Relaxed structures from a DFT study of Cd on Si's site in ZrSiO4 (I41/amd)

They can include metastable forms and reference structures, such as a clean host or a free molecule. Learned potentials proposed many of the starting structures, and made any amorphous part.

A periodic cell (CdO64Si15Zr16, charge -2), relaxed in r2SCAN:
96
Lattice="6.6226 -6.6226 5.988 6.6226 6.6226 5.988 -6.6226 -6.6226 5.988" pbc="T T T"
O -1.211 -1.62 2.666
O 1.242 -1.609 2.703
Si 0 -1.647 3.738
O 1.427 1.29 3.738
Zr 3.349 1.632 3.864
O 3.326 -2.892 4.188
O 3.415 -0.467 4.158
O -0.001 -2.902 4.782
O -0.074 -0.508 4.89
Zr 0 -4.976 5.236
Si 3.316 -1.657 5.235
O 4.467 -5.05 5.584
O -2.096 -4.956 5.686
O 2.073 -4.972 5.688
O -4.535 -4.926 5.668
O 4.579 1.651 5.713
O 2.128 1.726 5.862
O 2.082 -1.647 6.284
O 4.505 -1.561 6.315
Zr 6.604 -1.626 6.61
Si 3.326 -4.975 6.734
O 6.262 -3.549 6.738
Zr -0.005 -1.683 6.719
Zr 6.627 5.073 6.684
Si -3.325 -4.979 6.751
Si 3.387 1.674 6.822
O 6.614 -6.24 6.894
O 0.002 -6.186 7.134
O 0.004 -3.763 7.139
O 6.631 0.458 7.168
O 6.638 2.9 7.18
O -3.308 -6.213 7.788
O 3.348 -6.186 7.806
O -3.392 -3.772 7.837
O 3.364 -3.732 7.77
O 3.372 0.44 7.87
O 3.426 2.898 7.878
Zr -3.312 -8.271 8.234
Zr 3.343 -8.253 8.229
Si 0.03 -4.976 8.227
Cd 7.005 -4.595 8.231
Zr 3.325 -1.662 8.227
Si 6.62 1.678 8.232
O -1.208 -8.221 8.588
O 1.249 -8.177 8.584
O -1.232 -1.731 8.62
O 1.226 -1.714 8.611
O 7.825 -1.743 8.623
O 5.384 -1.653 8.67
O -1.192 -4.966 9.289
O 1.25 -4.959 9.283
O 5.411 1.647 9.326
O 7.833 1.65 9.32
Si 0.024 -8.21 9.639
O 5.357 -4.997 9.562
Si 0.002 -1.7 9.673
Si 6.617 -1.676 9.708
Zr 9.914 1.643 9.741
Zr 3.425 -4.968 9.774
Zr 3.311 1.663 9.759
O 3.3 -2.867 10.144
O 9.903 -0.463 10.133
O 3.313 -9.492 10.158
O 3.309 -7.064 10.169
O 9.945 -2.885 10.16
O 3.293 -0.429 10.177
O 0.069 -9.468 10.602
O 0.003 -7.017 10.747
O -0.009 -0.443 10.652
O 0.01 -2.885 10.776
O 6.665 -2.889 10.788
O 6.643 -0.449 10.776
Zr -0.048 -11.588 11.183
Si 3.308 -8.282 11.228
Zr 0.042 -4.934 11.225
Si 3.311 -1.663 11.223
Si 9.937 -1.665 11.22
Zr 6.632 -5.022 11.264
O 2.09 -4.963 11.673
O 4.531 -4.973 11.794
O 2.088 -8.278 12.288
O 4.51 -8.314 12.315
O 2.107 -1.68 12.301
O 4.543 -1.679 12.272
O 8.726 -1.664 12.29
O 11.154 -1.662 12.279
Zr 6.637 -1.663 12.688
Si 3.275 -4.97 12.775
O 6.625 -6.214 13.183
O 6.625 -3.729 13.173
O 3.248 -6.206 13.825
O 3.259 -3.748 13.839
Zr 3.296 -8.299 14.219
Si 6.631 -4.965 14.218
O 5.381 -4.97 15.253
O 7.867 -4.969 15.264

A periodic cell (CdO64Si15Zr16), relaxed in r2SCAN with forces of up to 0.15 eV/Å left:
96
Lattice="6.6226 -6.6226 5.988 6.6226 6.6226 5.988 -6.6226 -6.6226 5.988" pbc="T T T"
O -1.232 -1.603 2.697
O 1.205 -1.617 2.65
Si 0.008 -1.637 3.745
Zr 3.242 1.661 3.747
O 3.315 -2.863 4.154
O 3.297 -0.431 4.182
O 0.002 -2.889 4.788
O 0.097 -0.484 4.882
Zr -0.009 -4.966 5.235
Si 3.327 -1.659 5.238
O -4.493 -5.075 5.592
O 4.528 -4.927 5.64
O -2.087 -4.974 5.681
O 2.084 -4.948 5.688
O 2.099 1.635 5.749
O 4.532 1.659 5.669
O 2.13 -1.717 6.337
O 4.559 -1.647 6.298
Si -3.337 -4.983 6.725
Si 3.325 -4.99 6.726
Zr 0.012 -1.675 6.72
Zr 6.653 -1.555 6.669
Zr 6.612 5.028 6.726
O 6.98 -3.589 6.755
Si 3.343 1.643 6.767
O 6.503 -6.187 6.928
O -0.025 -6.19 7.141
O -0.022 -3.755 7.139
O 6.605 0.479 7.174
O 6.605 2.906 7.172
O -3.351 -6.18 7.821
O 3.296 -6.204 7.799
O 3.472 -3.799 7.84
O -3.369 -3.744 7.775
O 3.374 0.41 7.821
O 3.34 2.861 7.835
Zr -3.332 -8.267 8.226
Zr 3.309 -8.291 8.231
Si -0.056 -4.971 8.211
Cd 6.197 -4.556 8.231
Zr 3.317 -1.671 8.229
Si 6.622 1.699 8.248
O -1.238 -8.215 8.626
O 1.213 -8.231 8.612
O 5.447 -1.834 8.617
O -1.214 -1.689 8.627
O 1.239 -1.726 8.639
O 7.854 -1.638 8.657
O -1.262 -4.953 9.288
O 1.169 -4.957 9.277
O 5.404 1.666 9.318
O 7.839 1.665 9.32
O 7.834 -4.879 9.527
Si -0.006 -8.226 9.676
O 5.23 -5.321 9.718
Si 0.006 -1.693 9.694
Si 6.641 -1.678 9.728
Zr 3.323 1.636 9.745
Zr 9.93 1.663 9.743
Zr 3.194 -5.002 9.78
O 3.233 -7.079 10.148
O 9.947 -2.87 10.14
O 3.369 -0.484 10.122
O 3.298 -9.513 10.167
O 3.293 -2.91 10.161
O 9.95 -0.43 10.171
O -0.034 -9.488 10.671
O 0.02 -0.448 10.711
O 0.008 -7.022 10.772
O -0.01 -2.881 10.793
O 6.591 -2.883 10.813
O 6.591 -0.439 10.77
Zr 0.028 -11.614 11.144
Si 3.311 -8.283 11.223
Zr -0.048 -4.923 11.221
Si 3.307 -1.68 11.222
Si 9.936 -1.664 11.223
Zr 6.647 -5.003 11.309
O 2.055 -4.983 11.669
O 4.527 -4.933 11.788
O 4.541 -8.27 12.278
O 2.107 -8.21 12.298
O 4.515 -1.673 12.302
O 8.704 -1.672 12.278
O 11.143 -1.686 12.306
O 2.079 -1.645 12.278
Zr 6.608 -1.659 12.702
Si 3.254 -4.968 12.769
O 6.641 -6.213 13.179
O 6.63 -3.737 13.173
O 3.26 -6.187 13.833
O 3.235 -3.738 13.822
Zr 3.319 -8.28 14.216
Si 6.624 -4.972 14.217
O 5.389 -4.973 15.262
O 7.862 -4.984 15.26

A periodic cell (CdO64Si15Zr16, atomic moments summing to 1.8 μB), relaxed in r2SCAN with forces of up to 0.20 eV/Å left:
96
Lattice="6.6226 -6.6226 5.988 6.6226 6.6226 5.988 -6.6226 -6.6226 5.988" pbc="T T T"
O -1.225 -1.624 2.694
O 1.204 -1.625 2.662
Zr 3.32 1.653 3.723
Si 0.003 -1.649 3.757
O 3.316 -2.865 4.163
O 3.308 -0.429 4.177
O 0.001 -2.902 4.793
O 0.077 -0.5 4.899
Zr 0.002 -4.975 5.235
Si 3.318 -1.655 5.239
O -4.474 -5.055 5.572
O -2.072 -4.973 5.677
O 2.102 -4.949 5.688
O 4.557 -4.933 5.677
O 2.065 1.651 5.696
O 4.518 1.662 5.653
O 2.119 -1.704 6.337
O 4.547 -1.647 6.295
Zr 6.648 -1.589 6.641
Si -3.325 -4.977 6.714
Si 3.332 -4.985 6.744
Zr 0.011 -1.682 6.736
Si 3.307 1.652 6.735
Zr 6.619 4.95 6.749
O 7.005 -3.578 6.76
O 6.618 -6.214 6.92
O 0.003 -6.184 7.135
O 0.001 -3.753 7.147
O 6.604 0.457 7.164
O 6.609 2.88 7.18
O -3.346 -6.178 7.808
O 3.304 -6.209 7.8
O 3.437 -3.785 7.846
O -3.352 -3.749 7.778
O 3.333 0.421 7.795
O 3.322 2.866 7.809
Zr -3.33 -8.267 8.231
Zr 3.306 -8.28 8.225
Si -0.013 -4.972 8.211
Cd 6.186 -4.535 8.23
Zr 3.319 -1.67 8.229
Si 6.622 1.661 8.247
O -1.241 -8.185 8.595
O 1.21 -8.225 8.594
O 5.434 -1.793 8.613
O -1.217 -1.673 8.65
O 1.227 -1.684 8.664
O 7.858 -1.654 8.659
O -1.231 -4.958 9.279
O 1.191 -4.955 9.295
O 5.402 1.648 9.311
O 7.834 1.644 9.324
O 7.861 -4.977 9.538
Si -0.016 -8.204 9.648
O 5.226 -5.353 9.7
Si -0.003 -1.658 9.724
Si 6.633 -1.684 9.715
Zr 3.332 1.639 9.721
Zr 3.237 -4.999 9.818
Zr 9.928 1.658 9.767
O 3.231 -7.089 10.15
O 9.953 -2.882 10.141
O 3.355 -0.47 10.121
O 3.305 -9.515 10.16
O 3.294 -2.898 10.163
O 9.955 -0.436 10.176
O -0.047 -9.452 10.641
O 0.001 -7.01 10.756
O -0.012 -2.87 10.806
O 6.584 -2.908 10.782
O 6.596 -0.454 10.772
O -0.003 -0.415 10.763
Zr 0.054 -11.529 11.142
Si 3.316 -8.289 11.224
Zr -0.036 -4.939 11.224
Si 3.304 -1.669 11.218
Si 9.943 -1.671 11.224
Zr 6.556 -5.027 11.304
O 2.037 -4.976 11.69
O 4.479 -4.926 11.808
O 4.542 -8.279 12.288
O 2.115 -8.203 12.298
O 2.079 -1.658 12.282
O 4.512 -1.668 12.296
O 8.708 -1.682 12.271
O 11.155 -1.684 12.305
Zr 6.614 -1.657 12.682
Si 3.23 -4.959 12.799
O 6.611 -6.201 13.18
O 6.607 -3.734 13.162
O 3.252 -6.184 13.854
O 3.209 -3.733 13.851
Zr 3.305 -8.279 14.221
Si 6.607 -4.957 14.218
O 5.383 -4.955 15.273
O 7.85 -4.961 15.256

A periodic cell (CdO64Si15Zr16, charge +2), relaxed in r2SCAN with forces of up to 0.30 eV/Å left:
96
Lattice="6.6226 -6.6226 5.988 6.6226 6.6226 5.988 -6.6226 -6.6226 5.988" pbc="T T T"
O -1.203 -1.591 2.614
O 1.202 -1.621 2.641
O 1.377 1.314 3.575
Si -0.012 -1.637 3.732
Zr 3.388 1.537 3.88
O 3.296 -2.938 4.162
O 3.367 -0.521 4.18
O -0.011 -2.887 4.77
O -0.082 -0.468 4.841
Zr 0.021 -4.959 5.236
Si 3.282 -1.729 5.243
O 4.501 -5.123 5.566
O -2.114 -5.01 5.618
O 2.087 -4.989 5.641
O 4.603 1.611 5.715
O -4.646 -5 5.841
O 2.166 1.656 5.783
O 2.062 -1.687 6.309
O 4.498 -1.674 6.313
Si -3.268 -5.049 6.738
Si 3.322 -5.016 6.705
Zr -0.013 -1.653 6.731
Zr 6.523 -1.529 6.682
Si 3.397 1.637 6.805
Zr 6.623 4.809 6.761
O 6.133 -3.913 6.98
O -0.025 -3.742 7.15
O 6.653 0.442 7.138
O -0.007 -6.19 7.15
O 6.64 2.842 7.153
O -3.235 -6.236 7.826
O 3.26 -6.216 7.806
O -3.225 -3.773 7.781
O 3.297 -3.776 7.763
O 5.646 -5.169 7.875
O 3.369 0.41 7.858
O 3.414 2.865 7.854
Cd 7.853 -3.852 8.146
Zr -3.293 -8.316 8.222
Zr 3.294 -8.294 8.234
Si -0.009 -4.967 8.212
Zr 3.274 -1.688 8.239
Si 6.64 1.633 8.241
O -1.212 -8.31 8.64
O 7.807 -1.672 8.623
O 5.389 -1.626 8.631
O 1.221 -8.287 8.655
O -1.204 -1.597 8.704
O 1.213 -1.603 8.691
O 5.389 -4.84 9.18
O -1.19 -4.973 9.319
O 1.213 -4.956 9.286
O 5.424 1.629 9.298
O 7.862 1.629 9.285
Si -0.002 -8.271 9.709
Zr 3.251 -4.984 9.706
Si 6.579 -1.634 9.731
Zr 3.349 1.633 9.726
Zr 9.924 1.62 9.691
Si 0.016 -1.611 9.781
O 3.284 -2.884 10.129
O 9.915 -2.913 10.132
O 9.901 -0.478 10.119
O 3.301 -9.531 10.177
O 3.287 -7.084 10.162
O 3.279 -0.44 10.182
O 6.645 -2.902 10.73
O -0.008 -9.473 10.816
O -0.015 -7.046 10.781
O 0.014 -2.871 10.807
O 6.625 -0.433 10.798
O 0.009 -0.426 10.938
Zr -0.06 -11.55 11.052
Si 3.282 -8.306 11.24
Zr 0.041 -4.958 11.184
Zr 6.752 -5.018 11.191
Si 3.297 -1.68 11.227
Si 9.927 -1.694 11.212
O 4.574 -4.973 11.544
O 2.114 -4.974 11.634
O 2.05 -8.345 12.317
O 4.51 -8.286 12.315
O 2.079 -1.676 12.311
O 4.535 -1.693 12.274
O 8.719 -1.689 12.297
O 11.165 -1.672 12.275
Si 3.383 -4.97 12.661
Zr 6.622 -1.669 12.706
O 6.664 -6.196 13.125
O 6.668 -3.739 13.107
O 3.353 -6.194 13.744
O 3.351 -3.769 13.756
Zr 3.4 -8.229 14.218
Si 6.667 -4.958 14.156
O 5.432 -4.966 15.225
O 7.858 -4.951 15.279

A periodic cell (CdO64Si15Zr16, charge +4), relaxed in r2SCAN with forces of up to 0.70 eV/Å left:
96
Lattice="6.6226 -6.6226 5.988 6.6226 6.6226 5.988 -6.6226 -6.6226 5.988" pbc="T T T"
O -1.214 -1.593 2.624
O 1.197 -1.616 2.629
O 1.343 1.3 3.519
Si -0.01 -1.643 3.724
Zr 3.421 1.543 3.865
O 3.284 -2.921 4.145
O 3.334 -0.501 4.192
O -0.01 -2.881 4.775
O -0.035 -0.463 4.833
Zr 0.001 -4.951 5.239
Si 3.291 -1.731 5.244
O -2.132 -4.99 5.634
O 2.075 -4.972 5.638
O 4.509 -5.049 5.573
O 2.163 1.648 5.75
O 4.598 1.63 5.699
O -4.662 -4.994 5.814
O 2.084 -1.707 6.325
O 4.525 -1.705 6.299
Si -3.307 -5.033 6.737
Si 3.301 -5.001 6.692
Zr 0.007 -1.659 6.727
Zr 6.546 -1.408 6.669
Si 3.39 1.639 6.789
Zr 6.618 4.836 6.755
O -0.024 -3.74 7.145
O 6.645 0.511 7.121
O 6.635 2.881 7.149
O -0.006 -6.191 7.163
O 6.194 -4.415 7.173
O -3.239 -6.217 7.832
O 3.267 -6.213 7.783
O -3.281 -3.758 7.787
O 3.361 -3.79 7.784
O 3.378 0.41 7.84
O 3.396 2.863 7.844
O 5.745 -5.513 7.959
Zr -3.303 -8.308 8.214
Zr 3.287 -8.308 8.234
Si -0.009 -4.962 8.21
Zr 3.281 -1.674 8.237
Si 6.634 1.687 8.245
Cd 7.832 -3.691 8.296
O 5.41 -1.638 8.591
O 7.808 -1.565 8.619
O -1.224 -8.324 8.671
O 1.209 -8.326 8.674
O -1.194 -1.595 8.693
O 1.223 -1.603 8.689
O 5.417 -5.061 9.182
O -1.193 -4.948 9.313
O 1.212 -4.934 9.284
O 5.42 1.648 9.303
O 7.856 1.648 9.285
Si -0.008 -8.294 9.74
Zr 3.224 -4.988 9.706
Si 6.562 -1.601 9.729
Zr 3.349 1.64 9.721
Zr 9.916 1.644 9.679
Si 0.023 -1.607 9.774
O 3.309 -2.885 10.125
O 9.875 -2.898 10.115
O 9.923 -0.454 10.13
O 3.293 -9.529 10.176
O 3.272 -7.082 10.157
O 3.301 -0.439 10.172
O 6.661 -2.934 10.645
O -0.008 -7.024 10.768
O 0.013 -2.858 10.804
O 6.589 -0.434 10.819
O -0.02 -9.471 10.898
O 0.002 -0.42 10.926
Zr -0.035 -11.574 10.999
Si 3.279 -8.305 11.236
Zr 6.743 -5.029 11.234
Zr 0.038 -4.919 11.18
Si 3.306 -1.677 11.222
Si 9.915 -1.683 11.211
O 4.572 -4.966 11.534
O 2.112 -4.964 11.624
O 2.053 -8.334 12.326
O 4.519 -8.279 12.302
O 2.083 -1.662 12.299
O 4.543 -1.695 12.278
O 8.701 -1.683 12.291
O 11.153 -1.675 12.272
Si 3.378 -4.955 12.652
Zr 6.618 -1.656 12.736
O 6.662 -6.197 13.119
O 6.657 -3.74 13.082
O 3.356 -6.177 13.737
O 3.345 -3.755 13.744
Si 6.659 -4.952 14.141
Zr 3.43 -8.188 14.21
O 5.425 -4.956 15.208
O 7.857 -4.946 15.253

A periodic cell (CdO64Si15Zr16, charge -1, atomic moments summing to 0.9 μB), relaxed in r2SCAN with forces of up to 0.29 eV/Å left:
96
Lattice="6.6226 -6.6226 5.988 6.6226 6.6226 5.988 -6.6226 -6.6226 5.988" pbc="T T T"
O -1.207 -1.62 2.657
O 1.235 -1.607 2.698
Si -0.004 -1.642 3.743
O 1.409 1.282 3.727
Zr 3.39 1.623 3.833
O 3.325 -2.89 4.183
O 3.404 -0.464 4.158
O 0 -2.896 4.786
O -0.086 -0.496 4.887
Zr 0.004 -4.97 5.234
Si 3.314 -1.659 5.237
O 4.478 -5.061 5.585
O -2.092 -4.953 5.687
O 2.078 -4.973 5.686
O -4.535 -4.927 5.662
O 4.577 1.648 5.699
O 2.121 1.703 5.818
O 2.082 -1.649 6.289
O 4.511 -1.57 6.314
Zr 6.597 -1.585 6.639
Si -3.325 -4.984 6.741
Si 3.332 -4.978 6.729
O 6.256 -3.565 6.746
Zr -0.01 -1.677 6.718
Zr 6.633 5.051 6.706
Si 3.376 1.665 6.8
O 6.672 -6.215 6.911
O 0.011 -6.187 7.139
O 0.009 -3.76 7.14
O 6.635 0.469 7.171
O 6.642 2.905 7.176
O -3.301 -6.206 7.799
O 3.351 -6.181 7.814
O -3.426 -3.785 7.844
O 3.366 -3.74 7.775
O 3.365 0.439 7.858
O 3.404 2.891 7.856
Zr -3.311 -8.283 8.23
Zr 3.34 -8.259 8.232
Si 0.04 -4.973 8.221
Cd 7.019 -4.578 8.23
Zr 3.315 -1.661 8.226
Si 6.623 1.689 8.24
O -1.21 -8.229 8.602
O 1.243 -8.193 8.604
O 7.812 -1.778 8.617
O -1.234 -1.727 8.63
O 1.22 -1.703 8.62
O 5.391 -1.649 8.661
O -1.182 -4.962 9.288
O 1.257 -4.954 9.284
O 5.408 1.657 9.321
O 7.837 1.656 9.32
O 5.382 -4.931 9.548
Si 0.017 -8.219 9.66
Si -0.002 -1.695 9.685
Si 6.613 -1.676 9.719
Zr 9.918 1.64 9.741
Zr 3.403 -4.965 9.757
Zr 3.312 1.664 9.754
O 3.299 -2.868 10.143
O 9.893 -0.473 10.128
O 3.309 -9.489 10.152
O 3.317 -7.058 10.17
O 9.946 -2.897 10.16
O 3.297 -0.431 10.172
O 0.052 -9.475 10.642
O -0.013 -0.445 10.683
O 0 -7.019 10.761
O 0.009 -2.881 10.786
O 6.668 -2.888 10.797
O 6.646 -0.443 10.775
Zr -0.041 -11.6 11.161
Si 3.302 -8.281 11.227
Zr 0.046 -4.927 11.223
Si 3.311 -1.663 11.225
Si 9.938 -1.672 11.221
Zr 6.619 -5.017 11.289
O 2.092 -4.963 11.662
O 4.53 -4.983 11.764
O 2.075 -8.274 12.288
O 4.502 -8.326 12.32
O 2.104 -1.678 12.303
O 4.544 -1.676 12.276
O 8.73 -1.666 12.297
O 11.161 -1.656 12.279
Zr 6.636 -1.661 12.694
Si 3.28 -4.975 12.763
O 6.621 -6.214 13.183
O 6.627 -3.733 13.172
O 3.247 -6.208 13.817
O 3.27 -3.755 13.829
Zr 3.304 -8.292 14.216
Si 6.628 -4.968 14.218
O 5.382 -4.975 15.254
O 7.862 -4.97 15.265

A periodic cell (CdO64Si15Zr16, charge +1, atomic moments summing to 0.9 μB), relaxed in r2SCAN with forces of up to 0.59 eV/Å left:
96
Lattice="6.6226 -6.6226 5.988 6.6226 6.6226 5.988 -6.6226 -6.6226 5.988" pbc="T T T"
O -1.215 -1.688 2.658
O 1.194 -1.609 2.651
O 1.403 1.284 3.664
Si -0.008 -1.667 3.755
Zr 3.385 1.571 3.887
O 3.297 -2.915 4.152
O 3.356 -0.501 4.171
O 0.019 -2.911 4.792
O -0.067 -0.506 4.88
Zr 0.017 -4.967 5.232
Si 3.275 -1.706 5.236
O 4.503 -5.099 5.588
O -2.109 -4.97 5.65
O 2.089 -4.949 5.652
O 4.602 1.631 5.719
O -4.616 -5.009 5.78
O 2.162 1.679 5.821
O 2.065 -1.696 6.323
O 4.487 -1.621 6.293
Zr 6.549 -1.604 6.583
Si -3.295 -5.019 6.745
Si 3.326 -5 6.711
O 6.266 -3.627 6.766
Zr -0.013 -1.655 6.765
Si 3.404 1.649 6.819
Zr 6.611 4.843 6.776
O -0.005 -6.169 7.127
O 6.651 0.444 7.133
O -0.018 -3.729 7.163
O 6.641 2.855 7.165
O -3.263 -6.222 7.817
O 3.218 -6.205 7.797
O -3.339 -3.772 7.812
O 3.378 -3.78 7.791
O 3.374 0.424 7.87
O 3.423 2.875 7.868
O 5.833 -5.796 8.067
Zr -3.303 -8.295 8.213
Zr 3.297 -8.286 8.232
Si -0.007 -4.96 8.212
Cd 7.624 -4.023 8.19
Zr 3.304 -1.67 8.236
Si 6.636 1.622 8.237
O -1.223 -8.207 8.571
O 1.225 -8.185 8.571
O 7.827 -1.725 8.622
O 5.387 -1.617 8.617
O -1.211 -1.575 8.717
O 1.215 -1.589 8.713
O 5.408 -5.286 9.24
O -1.196 -4.959 9.307
O 1.216 -4.944 9.284
O 5.424 1.626 9.311
O 7.862 1.626 9.288
Si 0.001 -8.17 9.616
Zr 3.252 -4.991 9.701
Si 6.587 -1.658 9.695
Zr 9.932 1.63 9.696
Si 0.008 -1.565 9.804
Zr 3.327 1.64 9.756
O 3.295 -2.89 10.127
O 9.959 -2.902 10.145
O 9.892 -0.466 10.125
O 3.28 -9.519 10.171
O 3.303 -7.081 10.153
O 3.287 -0.442 10.181
O 0.023 -9.416 10.611
O -0.009 -6.996 10.734
O 6.6 -2.952 10.679
O -0.002 -2.84 10.824
O 6.639 -0.463 10.783
O -0.001 -0.387 10.966
Zr -0.063 -11.423 11.108
Si 3.297 -8.298 11.233
Zr 6.745 -5.048 11.24
Zr 0.041 -4.94 11.202
Si 3.29 -1.682 11.22
Si 9.935 -1.68 11.212
O 2.114 -4.966 11.635
O 4.565 -4.97 11.556
O 2.069 -8.295 12.294
O 4.517 -8.317 12.319
O 2.074 -1.678 12.308
O 4.528 -1.695 12.26
O 8.714 -1.714 12.271
O 11.155 -1.64 12.298
Si 3.374 -4.967 12.671
Zr 6.617 -1.658 12.666
O 6.648 -3.721 13.121
O 6.651 -6.183 13.151
O 3.354 -6.192 13.75
O 3.343 -3.759 13.759
Zr 3.356 -8.249 14.214
Si 6.656 -4.937 14.184
O 5.417 -4.942 15.241
O 7.864 -4.939 15.273

A periodic cell (CdO64Si15Zr16, charge +3, atomic moments summing to 0.9 μB), relaxed in r2SCAN with forces of up to 0.40 eV/Å left:
96
Lattice="6.6226 -6.6226 5.988 6.6226 6.6226 5.988 -6.6226 -6.6226 5.988" pbc="T T T"
O -1.214 -1.586 2.624
O 1.193 -1.602 2.629
Si -0.012 -1.632 3.729
Zr 3.38 1.541 3.865
O 3.281 -2.929 4.149
O 3.361 -0.507 4.192
O -0.009 -2.882 4.766
O -0.055 -0.461 4.841
Zr -0.007 -4.954 5.24
Si 3.296 -1.731 5.24
O 4.487 -5.071 5.564
O -2.135 -5.008 5.623
O 2.058 -4.975 5.639
O 4.599 1.629 5.705
O -4.668 -4.983 5.831
O 2.169 1.635 5.774
O 2.086 -1.699 6.32
O 4.526 -1.713 6.303
Si -3.298 -5.036 6.737
Si 3.285 -5.009 6.689
Zr 0 -1.661 6.713
Zr 6.547 -1.424 6.68
Si 3.398 1.635 6.802
Zr 6.617 4.837 6.76
O 6.161 -4.358 7.137
O -0.037 -3.742 7.145
O 6.637 0.504 7.124
O -0.018 -6.194 7.161
O 6.636 2.878 7.151
O -3.25 -6.225 7.827
O 3.253 -6.214 7.788
O -3.246 -3.761 7.78
O 3.341 -3.794 7.778
O 3.39 0.404 7.85
O 5.706 -5.442 7.927
O 3.396 2.861 7.852
Zr -3.302 -8.306 8.22
Zr 3.284 -8.301 8.232
Si -0.024 -4.964 8.207
Cd 7.857 -3.707 8.221
Zr 3.283 -1.689 8.24
Si 6.633 1.681 8.246
O 5.407 -1.647 8.598
O 7.806 -1.584 8.624
O -1.22 -8.334 8.661
O 1.21 -8.32 8.672
O -1.19 -1.591 8.69
O 1.224 -1.616 8.685
O 5.411 -5.011 9.154
O -1.2 -4.956 9.319
O 1.201 -4.943 9.282
O 7.853 1.639 9.284
O 5.417 1.654 9.298
O 7.97 -5.264 9.543
Si -0.01 -8.298 9.732
Zr 3.212 -4.998 9.706
Si 6.567 -1.611 9.733
Zr 3.348 1.633 9.731
Zr 9.907 1.638 9.683
Si 0.025 -1.614 9.768
O 3.305 -2.893 10.127
O 9.897 -2.898 10.123
O 9.921 -0.458 10.125
O 3.297 -9.532 10.175
O 3.268 -7.085 10.159
O 3.29 -0.446 10.171
O 6.643 -2.914 10.684
O -0.014 -7.035 10.771
O 0.009 -2.862 10.803
O 6.586 -0.426 10.807
O -0.024 -9.477 10.885
O 0.005 -0.425 10.917
Zr -0.051 -11.579 10.998
Si 3.28 -8.308 11.237
Zr 6.766 -5.019 11.215
Zr 0.027 -4.926 11.173
Si 3.303 -1.682 11.222
Si 9.919 -1.683 11.211
O 4.566 -4.97 11.532
O 2.105 -4.97 11.626
O 2.049 -8.34 12.322
O 4.513 -8.275 12.307
O 2.078 -1.675 12.297
O 4.533 -1.695 12.283
O 8.705 -1.68 12.293
O 11.156 -1.67 12.275
Si 3.377 -4.958 12.651
Zr 6.615 -1.66 12.717
O 6.665 -6.2 13.12
O 6.666 -3.744 13.086
O 3.352 -6.18 13.737
O 3.338 -3.76 13.747
Si 6.661 -4.957 14.14
Zr 3.426 -8.203 14.218
O 5.426 -4.958 15.207
O 7.853 -4.955 15.259

A periodic cell (CdO64Si15Zr16, atomic moments summing to 1.8 μB), relaxed in r2SCAN with forces of up to 0.18 eV/Å left:
96
Lattice="6.6226 -6.6226 5.988 6.6226 6.6226 5.988 -6.6226 -6.6226 5.988" pbc="T T T"
O 0.373 0.272 0.769
O -1.18 -1.539 2.622
O 1.246 -1.647 2.662
Si 0.022 -1.627 3.72
Zr 3.333 1.658 3.715
O 3.347 -0.429 4.149
O 3.341 -2.873 4.18
O -0.005 -2.856 4.78
O -0.032 -0.404 4.789
Zr 0.012 -4.961 5.23
Si 3.335 -1.639 5.23
O -4.459 -4.902 5.566
O 4.532 1.654 5.643
O -2.058 -4.959 5.671
O 2.118 -4.985 5.681
O 4.57 -5 5.672
O 2.075 1.657 5.692
O 2.1 -1.632 6.278
O 4.545 -1.632 6.313
Zr 6.66 4.897 6.634
Si -3.311 -4.96 6.708
Si 3.347 -4.951 6.74
Zr 0.002 -1.655 6.691
Zr 6.632 -1.641 6.745
Si 3.32 1.658 6.727
O 6.663 -3.715 6.904
O 0.018 -6.182 7.141
O 0.021 -3.75 7.127
O 6.62 0.431 7.178
O 6.622 2.854 7.159
O -3.333 -6.185 7.776
O 3.445 -6.154 7.839
O -3.338 -3.755 7.799
O 3.324 -3.728 7.799
O 3.338 0.442 7.799
O 3.343 2.888 7.789
Zr -3.302 -8.278 8.226
Zr 3.331 -8.268 8.224
Cd 6.206 -5.375 8.224
Si 0.004 -4.962 8.204
Zr 3.319 -1.655 8.223
Si 6.636 1.653 8.243
O -1.205 -8.26 8.646
O -1.227 -1.753 8.591
O 1.226 -1.714 8.588
O 7.844 -1.68 8.65
O 1.24 -8.251 8.658
O 5.412 -1.693 8.673
O -1.217 -4.974 9.271
O 1.204 -4.979 9.288
O 5.415 1.669 9.305
O 7.847 1.669 9.322
O 7.879 -4.954 9.543
Si 0.001 -1.734 9.642
Si 0.011 -8.276 9.719
O 5.245 -4.589 9.694
Si 6.639 -1.662 9.739
Zr 3.343 1.668 9.713
Zr 3.248 -4.941 9.815
Zr 9.942 1.652 9.755
O 3.356 -9.47 10.12
O 3.24 -2.849 10.148
O 3.326 -0.422 10.149
O 9.955 -0.446 10.149
O 3.315 -7.04 10.155
O 9.948 -2.881 10.155
O -0.026 -0.481 10.628
O 0.008 -9.523 10.753
O 0.001 -7.066 10.805
O 0.015 -2.927 10.75
O 6.633 -0.41 10.776
O 6.709 -2.811 10.882
Zr 0.066 -11.647 11.129
Si 3.316 -8.267 11.214
Zr -0.02 -4.995 11.219
Si 9.955 -1.658 11.221
Si 3.33 -1.645 11.218
Zr 6.573 -4.908 11.307
O 2.047 -4.961 11.685
O 4.493 -5.011 11.809
O 2.093 -8.267 12.279
O 4.526 -8.271 12.289
O 2.127 -1.722 12.29
O 4.555 -1.657 12.284
O 11.183 -1.664 12.278
O 8.753 -1.612 12.317
Zr 6.644 -1.632 12.723
Si 3.241 -4.977 12.793
O 6.617 -6.204 13.157
O 6.621 -3.734 13.178
O 3.219 -6.201 13.847
O 3.261 -3.749 13.845
Zr 3.306 -8.29 14.211
Si 6.618 -4.98 14.212
O 7.864 -4.976 15.246
O 5.393 -4.983 15.267
